First-principles data

r2SCAN+D3(BJ) gives tetradymite-type Sb2SeTe2 (2 GPa) (remark: without LO-TO splitting) a top zone-centre optical mode of 189 cm^-1. Measurements on Sb2SeTe2 (rhombohedral tetradymite-type, R-3m) at ambient pressure find a highest zone-centre phonon of 168 cm⁻¹ (300 K, polarised micro-Raman).

PBEsol predicts that Ba3Ca3SeS5 [Cm] has an isotropic aggregate V_P of 4.825 km/s, a transverse wave speed c_T in a polycrystalline solid of 2.770 km/s and a Debye temperature from elastic wave velocities of 304.1 K.

MACE-MPA-0 (machine-learned potential) predicts that InGaSSe [R3m] (remark: doubtful: it relaxed to a cell whose proportions differ from the given one's by over 8%) has a B_0 of 28 GPa.

HSEsol predicts that Cd2GeTe4 [I-4] has a mean atomic volume of 32.1 Å^3/atom.